Relaxed structures from a DFT study of interstitial O in ZnSe (F-43m)

They can include metastable forms and reference structures, such as a clean host or a free molecule. Learned potentials proposed many of the starting structures, and made any amorphous part.

A periodic cell (OSe27Zn27, charge +2), relaxed in r2SCAN with forces of up to 0.29 eV/Å left:
55
Lattice="-8.4998 0 8.4998 0 8.4998 8.4998 -8.4998 8.4998 0" pbc="T T T"
Zn -5.649 5.662 0.018
Zn -5.629 2.832 2.815
Zn -11.269 8.514 2.799
Zn -5.556 8.414 2.908
Zn -0.079 3.003 3.003
Se -4.223 4.222 4.245
Se -7.099 7.062 4.211
Se -9.895 9.902 4.272
Zn -5.67 5.663 5.614
Zn -5.645 0.019 5.655
Zn -11.315 5.686 5.67
Zn -8.468 8.512 5.671
Zn -11.323 11.317 5.666
Se -7.091 4.239 7.058
Se -4.263 7.043 7.051
Se -9.882 7.073 7.082
Se -12.737 9.894 7.105
Se -7.056 9.897 7.09
Se -9.9 12.721 7.069
Zn -5.563 2.961 8.407
Zn -2.849 5.631 8.448
Zn -0.194 8.378 8.366
Zn -11.282 2.824 8.507
Zn -8.458 5.7 8.502
Zn -11.293 8.502 8.503
Zn -5.628 8.502 8.494
Zn -8.483 11.333 8.49
O -16.867 9.659 9.752
Se -9.874 4.254 9.905
Se -12.708 7.056 9.918
Se -7.046 7.078 9.922
Se -9.889 9.901 9.917
Se -4.213 9.897 9.908
Se -7.058 12.717 9.905
Se -12.719 12.755 9.946
Se -9.975 15.466 9.899
Se -15.256 10.212 10.221
Zn -11.298 5.652 11.328
Zn -8.473 8.503 11.326
Zn -11.282 11.337 11.337
Zn -8.498 14.138 11.296
Zn -14.13 14.212 11.361
Se -9.896 7.062 12.744
Se -7.05 9.899 12.732
Se -12.726 9.943 12.77
Se -9.899 12.745 12.758
Se -15.544 12.825 12.842
Se -12.704 15.609 12.757
Zn -11.341 8.471 14.125
Zn -8.48 11.324 14.122
Zn -8.495 5.734 14.226
Zn -14.146 11.359 14.211
Se -9.957 9.917 15.485
Se -12.708 12.749 15.605
Se -15.551 15.611 15.629

A periodic cell (OSe27Zn27, charge +1, atomic moments summing to 0.7 μB), relaxed in r2SCAN with forces of up to 0.27 eV/Å left:
55
Lattice="-8.4998 0 8.4998 0 8.4998 8.4998 -8.4998 8.4998 0" pbc="T T T"
Zn -5.65 5.663 0.018
O -8.344 9.614 1.303
Zn -5.629 2.827 2.817
Zn -11.288 8.504 2.81
Zn -5.543 8.436 2.892
Zn -0.076 2.992 2.977
Se -4.222 4.228 4.24
Se -7.084 7.083 4.202
Se -9.89 9.902 4.26
Zn -5.667 5.667 5.61
Zn -2.84 8.465 5.633
Zn -5.654 0.016 5.659
Zn -11.314 5.679 5.672
Zn -8.462 8.511 5.667
Zn -11.303 11.323 5.656
Se -7.09 4.245 7.043
Se -9.88 7.082 7.077
Se -4.267 7.053 7.054
Se -12.721 9.9 7.085
Se -7.052 9.906 7.087
Se -9.9 12.728 7.079
Zn -5.558 2.955 8.374
Zn -2.871 5.621 8.449
Zn -0.207 8.359 8.395
Zn -11.288 2.814 8.497
Zn -8.46 5.693 8.496
Zn -11.289 8.503 8.502
Zn -5.637 8.5 8.497
Zn -8.478 11.331 8.495
Se -9.879 4.256 9.894
Se -12.7 7.061 9.912
Se -7.05 7.075 9.923
Se -9.89 9.91 9.921
Se -4.213 9.898 9.906
Se -12.734 12.744 9.946
Se -7.057 12.725 9.912
Se -10 15.459 9.906
Se -15.231 10.234 10.207
Zn -11.295 5.651 11.327
Zn -8.475 8.501 11.328
Zn -11.285 11.338 11.342
Zn -8.495 14.149 11.299
Zn -14.143 14.201 11.366
Se -9.893 7.068 12.744
Se -7.053 9.905 12.735
Se -12.714 9.945 12.78
Se -15.555 12.824 12.844
Se -9.893 12.752 12.755
Se -12.715 15.601 12.765
Zn -8.492 11.313 14.126
Zn -14.142 11.361 14.205
Zn -16.994 14.233 14.231
Se -9.952 9.907 15.499
Se -12.712 12.756 15.608
Se -15.555 15.622 15.637

A periodic cell (OSe27Zn27, charge +1, atomic moments summing to 0.8 μB), relaxed in r2SCAN with forces of up to 0.34 eV/Å left:
55
Lattice="-8.4998 0 8.4998 0 8.4998 8.4998 -8.4998 8.4998 0" pbc="T T T"
Zn -0.204 2.679 2.808
Zn -5.65 2.866 2.838
Zn -8.477 5.706 2.834
Zn -2.84 5.691 2.854
Se -4.239 4.256 4.269
Se -7.063 7.101 4.259
Se -10.021 9.803 4.296
Zn -5.664 0.031 5.676
Zn -2.874 2.819 5.688
Zn -8.463 2.882 5.681
Zn -11.282 5.687 5.683
Zn -5.646 5.704 5.676
Zn -8.502 8.484 5.689
Zn -0.094 5.769 5.758
Se -4.204 7.127 7.048
Se -7.051 4.275 7.106
Se -9.888 7.067 7.132
Se -12.768 9.91 7.125
Se -7.091 9.935 7.072
Se -9.909 12.718 7.083
Zn -2.766 5.725 8.443
Zn -5.613 8.592 8.443
Zn -8.471 0.057 8.516
Zn -11.304 2.881 8.509
Zn -5.657 2.891 8.545
Zn -14.159 5.697 8.525
Zn -11.321 8.512 8.509
Zn -8.488 11.339 8.534
Zn -8.438 5.688 8.564
Se -7.023 7.202 9.843
Se -12.609 12.775 9.827
Se -9.912 4.27 9.947
Se -12.745 7.102 9.941
Se -9.897 9.909 9.93
Se -4.223 9.944 9.913
Se -7.072 12.758 9.923
Se -9.884 15.605 9.906
Se -15.58 9.954 9.956
Zn -5.429 5.845 11.114
Zn -14.162 8.537 11.347
Zn -8.439 8.54 11.322
Zn -2.884 8.458 11.311
Zn -11.274 11.386 11.317
O -15.338 13.124 11.478
Se -9.892 7.114 12.728
Se -12.727 9.973 12.722
Se -7.056 9.941 12.763
Se -9.879 12.772 12.756
Se -12.747 15.566 12.788
Se -15.902 12.468 13.018
Zn -11.302 8.578 14.141
Zn -14.082 11.326 14.232
Se -9.886 9.95 15.588
Se -12.725 12.782 15.602
Se -15.572 15.596 15.6

A periodic cell (OSe27Zn27, charge +1, atomic moments summing to 0.7 μB), relaxed in r2SCAN with forces of up to 0.29 eV/Å left:
55
Lattice="-8.4998 0 8.4998 0 8.4998 8.4998 -8.4998 8.4998 0" pbc="T T T"
Zn -2.869 5.708 2.874
Zn -8.524 11.334 2.905
Se -4.24 4.211 4.202
Se -7.138 7.125 4.19
Se -9.947 9.885 4.267
Zn -5.661 5.688 5.445
Zn -2.822 2.862 5.661
Zn -8.497 8.528 5.67
Zn -2.858 8.522 5.678
Zn -5.676 11.359 5.681
O -7.032 4.339 5.956
Se -4.326 7.028 7.019
Se -9.942 7.101 7.074
Se -12.746 9.92 7.069
Se -7.097 9.928 7.085
Se -9.923 12.757 7.08
Se -7.343 4.03 7.667
Zn -2.856 5.686 8.447
Zn -14.176 5.694 8.507
Zn -11.342 8.525 8.511
Zn -5.703 8.486 8.459
Zn -8.498 11.366 8.495
Zn -8.735 5.835 8.711
Zn -14.011 11.177 8.671
Se -4.26 9.886 9.845
Se -9.964 15.623 9.848
Se -12.753 7.092 9.923
Se -9.917 9.927 9.91
Se -12.734 12.776 9.95
Se -7.095 12.768 9.91
Se -9.982 4.228 10.005
Se -7.091 7.092 9.959
Se -15.622 9.891 9.974
Zn -14.147 8.515 11.349
Zn -2.859 8.52 11.303
Zn -11.339 11.318 11.334
Zn -5.654 11.326 11.253
Zn -8.541 14.222 11.258
Zn -8.546 8.522 11.351
Zn -14.178 14.175 11.379
Se -7.039 9.893 12.694
Se -9.982 12.825 12.685
Se -12.754 15.603 12.75
Se -9.932 7.094 12.777
Se -12.762 9.931 12.766
Se -15.595 12.755 12.77
Zn -8.475 11.405 13.884
Zn -8.503 5.691 14.175
Zn -5.676 8.501 14.173
Zn -11.379 14.189 14.182
Se -9.862 10 15.528
Se -12.765 12.761 15.596
Se -15.587 15.597 15.587
Zn -8.509 8.538 16.96
Zn -11.334 11.347 16.971

A periodic cell (OSe27Zn27), relaxed in r2SCAN with forces of up to 0.46 eV/Å left:
55
Lattice="-8.4998 0 8.4998 0 8.4998 8.4998 -8.4998 8.4998 0" pbc="T T T"
Zn -5.681 5.686 0.005
Zn -5.657 8.487 2.861
Zn -8.514 11.328 2.861
Se -4.184 4.243 4.117
Se -7.133 7.127 4.231
Se -9.965 9.93 4.255
Zn -5.612 5.694 5.453
Zn -5.699 0.025 5.69
Zn -2.876 2.879 5.658
Zn -11.369 5.7 5.689
Zn -2.885 8.451 5.689
Zn -8.517 8.559 5.656
O -6.693 4.174 5.916
Se -4.337 7.012 7.059
Se -9.978 7.172 7.074
Se -7.103 9.942 7.085
Se -12.83 10.002 7.096
Se -9.94 12.76 7.077
Se -7.476 3.992 7.582
Zn -2.872 5.666 8.49
Zn -5.68 8.515 8.471
Zn -0.05 8.518 8.476
Zn -11.402 8.595 8.492
Zn -8.525 11.362 8.504
Zn -8.598 5.892 8.58
Zn -14.174 11.285 8.697
Se -9.891 4.226 9.878
Se -12.749 7.1 9.903
Se -9.94 9.945 9.927
Se -4.243 9.912 9.87
Se -7.106 12.768 9.917
Se -9.959 15.586 9.895
Se -7.075 7.153 9.964
Se -15.63 9.836 9.995
Se -12.742 12.765 9.979
Zn -11.287 5.678 11.262
Zn -2.859 8.51 11.322
Zn -5.665 11.334 11.284
Zn -8.529 14.203 11.319
Zn -5.688 5.689 11.36
Zn -8.532 8.538 11.353
Zn -11.33 11.344 11.383
Se -9.937 7.082 12.738
Se -7.064 9.908 12.712
Se -12.759 9.909 12.77
Se -15.6 12.754 12.758
Se -9.941 12.803 12.768
Se -12.772 15.613 12.768
Zn -8.452 11.381 14.037
Zn -8.521 5.687 14.162
Zn -14.172 11.352 14.169
Se -9.935 9.88 15.501
Se -12.758 12.758 15.593
Se -15.602 15.587 15.588
Zn -11.306 11.305 16.937

A periodic cell (OSe64Zn64, charge +1, atomic moments summing to 0.7 μB), relaxed in r2SCAN with forces of up to 0.17 eV/Å left:
129
Lattice="-11.333 0 11.333 0 11.333 11.333 -11.333 11.333 0" pbc="T T T"
Zn -8.507 11.331 2.841
Zn -11.339 14.163 2.841
Se -4.208 4.208 4.184
Se -7.127 7.128 4.184
Se -9.932 9.91 4.245
Se -12.757 12.735 4.247
Zn -5.672 5.662 5.431
Zn -8.501 8.522 5.662
Zn -2.873 8.467 5.673
Zn -11.338 11.331 5.667
Zn -5.67 11.336 5.665
Zn -14.147 14.172 5.66
Zn -8.505 14.167 5.668
O -7.035 4.291 5.975
Se -4.341 6.992 7.034
Se -9.933 7.091 7.067
Se -12.758 9.913 7.083
Se -7.089 9.915 7.082
Se -15.579 12.745 7.071
Se -9.923 12.744 7.08
Se -12.75 15.581 7.08
Se -7.299 4.037 7.719
Zn -8.495 0.026 8.473
Zn -11.316 2.839 8.477
Zn -14.172 5.67 8.504
Zn -2.852 5.661 8.461
Zn -16.999 8.499 8.501
Zn -11.35 8.511 8.505
Zn -5.681 8.478 8.463
Zn -14.161 11.327 8.503
Zn -8.508 11.336 8.501
Zn -11.333 14.164 8.499
Zn -8.701 5.827 8.696
Zn -16.835 13.989 8.697
Se -12.753 7.084 9.919
Se -15.583 9.917 9.916
Se -9.924 9.914 9.918
Se -4.259 9.886 9.879
Se -12.752 12.745 9.916
Se -7.088 12.747 9.91
Se -9.92 15.582 9.908
Se -12.775 18.414 9.877
Se -9.979 4.231 10.005
Se -7.08 7.104 9.962
Se -18.433 12.694 9.999
Se -15.545 15.592 9.97
Zn -14.165 8.507 11.33
Zn -2.84 8.496 11.312
Zn -11.34 11.331 11.334
Zn -5.668 11.315 11.294
Zn -8.502 14.169 11.325
Zn -11.353 17.006 11.293
Zn -11.377 5.69 11.388
Zn -8.527 8.52 11.364
Zn -16.975 11.296 11.382
Zn -14.142 14.142 11.368
Zn -19.844 14.159 11.39
Zn -17.003 16.998 11.37
Se -12.762 4.23 12.748
Se -15.582 7.087 12.742
Se -18.437 9.908 12.747
Se -7.077 9.91 12.741
Se -9.919 12.748 12.743
Se -4.232 12.718 12.697
Se -12.751 15.596 12.743
Se -7.086 15.585 12.744
Se -9.947 18.443 12.693
Se -12.757 21.242 12.724
Se -9.93 7.092 12.778
Se -12.753 9.917 12.757
Se -21.271 12.729 12.759
Se -15.575 12.739 12.776
Se -18.419 15.583 12.768
Se -15.58 18.421 12.752
Zn -14.149 5.676 14.143
Zn -16.992 8.522 14.141
Zn -8.511 11.312 14.139
Zn -2.833 11.328 14.148
Zn -5.638 14.148 14.099
Zn -11.355 14.155 14.14
Zn -8.526 17.037 14.1
Zn -11.342 19.837 14.147
Zn -8.508 5.673 14.182
Zn -11.345 8.514 14.191
Zn -5.67 8.499 14.17
Zn -14.158 11.325 14.189
Zn -16.998 14.163 14.181
Zn -14.172 17.001 14.168
Se -7.033 12.703 15.518
Se -9.971 15.64 15.516
Se -12.762 7.081 15.59
Se -15.588 9.908 15.59
Se -9.915 9.928 15.593
Se -18.423 12.745 15.584
Se -12.744 12.755 15.591
Se -21.257 15.579 15.585
Se -15.583 15.585 15.585
Se -18.418 18.419 15.587
Se -12.756 18.422 15.575
Se -15.578 21.247 15.577
Zn -8.472 14.202 16.719
Zn -11.333 5.671 16.997
Zn -8.503 8.502 17.001
Zn -11.315 11.361 17.004
Zn -14.174 14.168 17.001
Zn -17.003 17.002 17.003
Zn -11.372 17.003 17.003
Zn -14.174 19.831 16.998
Zn -16.999 22.64 17.002
Se -12.756 9.913 18.39
Se -15.585 12.745 18.412
Se -9.833 12.835 18.363
Se -18.419 15.581 18.412
Se -12.753 15.579 18.42
Se -21.253 18.417 18.413
Se -15.584 18.415 18.417
Se -18.418 21.251 18.419
Zn -11.342 8.506 19.813
Zn -14.169 11.322 19.816
Zn -17.004 14.165 19.825
Zn -19.835 17.001 19.825
Se -12.738 12.741 21.212
Se -15.588 15.581 21.242
Se -18.417 18.416 21.241
Se -21.256 21.27 21.21
Zn -11.341 11.33 22.646
Zn -14.159 14.159 22.626
Zn -19.841 19.85 22.623
Zn -17 17.003 22.66

A periodic cell (OSe27Zn27, charge +1, atomic moments summing to 0.7 μB), relaxed in r2SCAN with forces of up to 0.44 eV/Å left:
55
Lattice="-8.4998 0 8.4998 0 8.4998 8.4998 -8.4998 8.4998 0" pbc="T T T"
Zn -2.827 0.046 2.793
Zn -0.163 2.732 2.753
Zn -8.499 5.693 2.835
Zn -2.86 5.677 2.847
Zn -5.675 8.511 2.843
Se -4.259 4.233 4.254
Se -7.085 7.087 4.259
Se -9.956 9.889 4.286
Zn -11.315 5.692 5.649
Zn -2.908 2.815 5.697
Zn -8.488 2.855 5.655
Zn -5.659 5.692 5.664
Zn -8.509 8.479 5.684
Zn -5.569 11.271 5.724
Zn -0.214 5.711 5.854
Se -7.07 4.255 7.071
Se -9.921 7.07 7.101
Se -4.228 7.108 7.059
Se -12.799 9.877 7.106
Se -7.118 9.945 7.075
Se -10.012 12.685 7.186
Zn -5.622 8.59 8.421
Zn -8.503 0.038 8.494
Zn -11.314 2.883 8.479
Zn -5.671 2.863 8.491
Zn -8.46 5.688 8.489
Zn -2.867 5.711 8.529
Zn -11.344 8.502 8.51
Zn -5.69 14.178 8.507
Zn -8.525 11.323 8.569
Se -7.06 7.2 9.774
Se -9.905 4.291 9.926
Se -12.772 7.077 9.926
Se -15.577 9.936 9.929
Se -4.22 9.96 9.887
Se -12.738 12.743 9.924
Se -7.091 12.75 9.925
Se -9.904 15.598 9.909
Se -9.923 9.87 9.955
Zn -5.481 5.925 11.114
Zn -8.445 8.469 11.334
Zn -5.672 11.34 11.328
Zn -11.299 11.357 11.335
O -6.949 5.432 12.224
Se -9.895 7.051 12.736
Se -12.725 9.912 12.736
Se -9.904 12.761 12.749
Se -12.678 15.648 12.741
Se -7.076 9.908 12.75
Se -15.889 12.446 13.06
Zn -11.3 8.511 14.136
Zn -5.688 8.479 14.14
Se -9.909 9.936 15.569
Se -12.747 12.78 15.572
Se -15.612 15.56 15.579

A periodic cell (OSe27Zn27, charge +1, atomic moments summing to 0.7 μB), relaxed in r2SCAN with forces of up to 0.28 eV/Å left:
55
Lattice="-8.4998 0 8.4998 0 8.4998 8.4998 -8.4998 8.4998 0" pbc="T T T"
Zn -2.862 5.664 2.835
Zn -5.735 8.454 2.831
Se -4.283 4.239 4.244
Se -9.933 9.949 4.221
Se -7.153 7.044 4.266
Zn -8.403 8.673 5.579
Zn -2.853 2.855 5.66
Zn -5.695 5.666 5.666
Zn -0.018 5.656 5.652
Zn -2.859 8.48 5.654
O -9.864 5.855 6.66
Se -12.806 9.928 7.048
Se -7.085 4.198 7.054
Se -4.272 7.054 7.08
Se -7.027 9.946 7.106
Se -9.921 12.725 7.08
Se -9.636 7.489 7.381
Zn -5.705 2.829 8.496
Zn -8.426 5.568 8.541
Zn -2.851 5.651 8.488
Zn -5.66 8.474 8.527
Zn -0.035 8.485 8.491
Zn -11.52 8.566 8.545
Zn -8.5 11.346 8.503
Zn -2.847 11.311 8.492
Zn -5.719 14.129 8.481
Se -9.953 4.255 9.897
Se -12.803 7.036 9.906
Se -9.905 9.849 9.876
Se -15.614 9.885 9.907
Se -4.242 9.884 9.935
Se -12.757 12.705 9.901
Se -7.095 12.723 9.938
Se -9.937 15.545 9.913
Se -7.015 7.021 9.975
Zn -8.511 2.865 11.29
Zn -8.492 8.455 11.322
Zn -11.377 11.24 11.258
Zn -5.678 11.304 11.337
Zn -8.554 14.124 11.332
Zn -11.324 16.979 11.338
Zn -14.09 14.151 11.383
Se -9.935 12.585 12.636
Se -9.936 7.055 12.737
Se -12.787 9.853 12.72
Se -7.087 9.864 12.742
Se -15.59 12.734 12.734
Se -12.676 15.55 12.819
Zn -14.163 11.336 14.12
Zn -11.389 13.928 14.071
Zn -8.526 11.298 14.15
Zn -14.187 16.961 14.162
Se -9.944 9.882 15.57
Se -12.805 12.681 15.599
Se -15.611 15.552 15.579

A periodic cell (OSe27Zn27, charge +1, net moment 1 μB), relaxed in HSE06 with forces of up to 0.14 eV/Å left:
55
Lattice="-8.4998 0 8.4998 0 8.4998 8.4998 -8.4998 8.4998 0" pbc="T T T"
Zn -5.679 5.687 0.014
Zn -2.868 5.715 2.878
Zn -5.647 8.493 2.876
Zn -8.513 11.339 2.9
Se -4.244 4.208 4.195
Se -7.152 7.117 4.203
Se -9.95 9.903 4.25
Zn -5.683 5.675 5.449
Zn -2.824 2.859 5.657
Zn -0.012 5.686 5.683
Zn -8.502 8.538 5.665
Zn -5.678 11.349 5.683
O -7.039 4.288 6.052
Se -4.32 7.038 7.01
Se -9.962 7.114 7.05
Se -12.755 9.919 7.054
Se -7.102 9.929 7.084
Se -9.932 12.755 7.078
Se -7.328 4.034 7.747
Zn -2.866 5.687 8.447
Zn -5.687 8.487 8.447
Zn -8.502 0.049 8.466
Zn -11.322 2.86 8.47
Zn -11.354 8.524 8.5
Zn -8.514 11.355 8.496
Zn -8.78 5.881 8.718
Zn -13.985 11.125 8.715
Se -4.24 9.893 9.834
Se -9.958 15.629 9.836
Se -12.755 7.102 9.92
Se -7.084 7.096 9.933
Se -9.928 9.926 9.907
Se -12.739 12.784 9.942
Se -7.098 12.76 9.91
Se -9.985 4.238 10.009
Se -15.61 9.875 10.001
Zn -5.645 11.325 11.239
Zn -8.538 14.228 11.244
Zn -8.535 8.51 11.332
Zn -2.853 8.515 11.301
Zn -11.34 11.325 11.334
Zn -14.192 14.169 11.367
Se -7.031 9.882 12.669
Se -9.975 12.839 12.677
Se -12.763 15.601 12.735
Se -9.922 7.103 12.775
Se -12.751 9.938 12.771
Se -15.596 12.76 12.774
Zn -8.48 11.384 13.849
Zn -11.328 8.537 14.184
Zn -5.689 8.487 14.169
Zn -11.392 14.179 14.171
Se -9.818 10.044 15.519
Se -12.765 12.763 15.596
Se -15.59 15.595 15.592

A periodic cell (OSe27Zn27, charge +1, net moment 1 μB), relaxed in DD-RSH-CAM with forces of up to 0.24 eV/Å left:
55
Lattice="-8.4998 0 8.4998 0 8.4998 8.4998 -8.4998 8.4998 0" pbc="T T T"
Zn -5.679 5.685 0.017
Zn -2.875 5.716 2.887
Zn -5.645 8.487 2.882
Zn -8.511 11.339 2.902
Se -4.253 4.207 4.203
Se -7.154 7.111 4.206
Se -9.948 9.901 4.249
Zn -5.704 5.657 5.467
Zn -2.821 2.858 5.654
Zn -0.01 5.684 5.685
Zn -8.499 8.537 5.665
Zn -5.678 11.35 5.685
O -7.05 4.28 6.074
Se -4.324 7.033 7.003
Se -9.964 7.115 7.041
Se -12.755 9.919 7.045
Se -7.101 9.931 7.086
Se -9.933 12.756 7.078
Se -7.32 4.044 7.745
Zn -2.868 5.686 8.445
Zn -5.689 8.481 8.445
Zn -8.5 0.055 8.461
Zn -11.316 2.862 8.47
Zn -11.353 8.524 8.493
Zn -8.513 11.356 8.498
Zn -8.794 5.889 8.721
Zn -13.975 11.109 8.721
Se -4.236 9.889 9.822
Se -9.962 15.638 9.826
Se -12.753 7.104 9.918
Se -7.086 7.094 9.933
Se -9.927 9.926 9.904
Se -12.74 12.784 9.938
Se -7.097 12.761 9.915
Se -9.987 4.241 10.017
Se -15.609 9.873 10.007
Zn -5.638 11.32 11.235
Zn -8.542 14.234 11.237
Zn -8.535 8.509 11.333
Zn -2.854 8.514 11.3
Zn -11.34 11.325 11.333
Zn -14.192 14.166 11.366
Se -7.026 9.883 12.664
Se -9.976 12.846 12.669
Se -12.765 15.6 12.732
Se -9.922 7.104 12.779
Se -12.75 9.94 12.775
Se -15.595 12.761 12.774
Zn -8.469 11.395 13.84
Zn -11.323 8.541 14.193
Zn -5.689 8.484 14.165
Zn -11.394 14.175 14.167
Se -9.805 10.062 15.511
Se -12.766 12.765 15.599
Se -15.588 15.596 15.593

A periodic cell (OSe27Zn27, charge +1, atomic moments summing to 0.7 μB), relaxed in r2SCAN with forces of up to 0.14 eV/Å left:
55
Lattice="-8.4998 0 8.4998 0 8.4998 8.4998 -8.4998 8.4998 0" pbc="T T T"
Zn -2.862 5.709 2.874
Zn -5.645 8.506 2.877
Zn -8.523 11.334 2.899
Se -4.24 4.215 4.198
Se -7.149 7.117 4.201
Se -9.958 9.891 4.264
Zn -5.667 5.684 5.428
Zn -2.835 2.858 5.664
Zn -0.011 5.687 5.678
Zn -8.507 8.54 5.672
Zn -2.836 8.532 5.694
Zn -5.68 11.358 5.679
O -7.02 4.276 5.994
Se -4.323 7.024 7.015
Se -9.961 7.113 7.063
Se -12.762 9.919 7.072
Se -7.099 9.929 7.082
Se -9.936 12.754 7.075
Se -7.296 4.073 7.726
Zn -2.869 5.682 8.45
Zn -5.691 8.487 8.448
Zn -8.503 0.043 8.464
Zn -11.324 2.865 8.468
Zn -14.174 5.696 8.503
Zn -11.361 8.524 8.512
Zn -8.513 11.359 8.491
Zn -8.738 5.852 8.693
Zn -14.018 11.168 8.695
Se -4.254 9.897 9.837
Se -9.958 15.617 9.843
Se -12.763 7.093 9.936
Se -9.925 9.927 9.91
Se -7.096 12.765 9.897
Se -9.973 4.24 9.999
Se -7.088 7.103 9.953
Se -15.615 9.876 9.995
Se -12.729 12.776 9.961
Zn -5.649 11.336 11.241
Zn -8.538 14.221 11.245
Zn -8.546 8.514 11.341
Zn -2.854 8.521 11.29
Zn -11.335 11.319 11.342
Zn -14.185 14.179 11.37
Se -7.036 9.886 12.674
Se -9.968 12.823 12.687
Se -12.752 15.61 12.738
Se -9.933 7.097 12.783
Se -12.751 9.93 12.783
Se -15.598 12.758 12.763
Zn -8.486 11.367 13.868
Zn -5.684 8.496 14.166
Zn -11.384 14.186 14.167
Se -9.846 10.01 15.534
Se -12.762 12.764 15.588
Se -15.589 15.597 15.584

A periodic cell (OSe27Zn27), relaxed in DD-RSH-CAM with forces of up to 0.11 eV/Å left:
55
Lattice="-8.4998 0 8.4998 0 8.4998 8.4998 -8.4998 8.4998 0" pbc="T T T"
Zn -5.671 5.686 0.013
Zn -8.515 8.49 0.029
Zn -2.874 5.701 2.915
Zn -5.648 8.488 2.906
Zn -8.543 11.313 2.929
Se -4.273 4.236 4.268
Se -7.114 7.083 4.252
Se -9.968 9.877 4.315
Zn -5.458 5.901 5.56
Zn -2.862 2.847 5.707
Zn -0.021 5.685 5.672
Zn -8.508 8.482 5.703
Zn -5.673 11.334 5.678
Se -4.071 7.28 7.045
Se -9.942 7.065 7.112
Se -12.787 9.91 7.103
Se -7.095 9.91 7.09
Se -9.932 12.763 7.093
O -6.151 5.243 7.167
Se -7.338 4.012 7.42
Zn -2.899 5.687 8.458
Zn -11.354 8.505 8.51
Zn -5.67 8.457 8.452
Zn -8.514 11.339 8.49
Zn -2.874 11.337 8.53
Zn -8.691 5.646 8.654
Zn -14.2 11.169 8.653
Se -7.104 7.055 9.874
Se -9.925 9.918 9.909
Se -4.28 9.886 9.915
Se -12.8 12.75 9.886
Se -7.098 12.757 9.906
Se -9.96 15.577 9.908
Se -12.757 7.088 9.951
Se -10.024 4.2 10.056
Se -15.648 9.836 10.055
Zn -5.705 5.66 11.32
Zn -8.479 8.497 11.289
Zn -2.861 8.495 11.346
Zn -5.665 11.348 11.299
Zn -11.358 11.369 11.283
Zn -8.512 14.194 11.298
Se -7.069 9.915 12.718
Se -9.948 12.784 12.71
Se -9.897 7.131 12.753
Se -12.723 9.959 12.752
Se -15.593 12.753 12.778
Se -12.787 15.564 12.752
Zn -8.476 11.39 14.037
Zn -5.688 8.498 14.171
Zn -11.178 8.682 14.164
Zn -11.357 14.174 14.173
Se -9.802 10.051 15.637
Se -12.764 12.755 15.596
Se -15.599 15.584 15.597
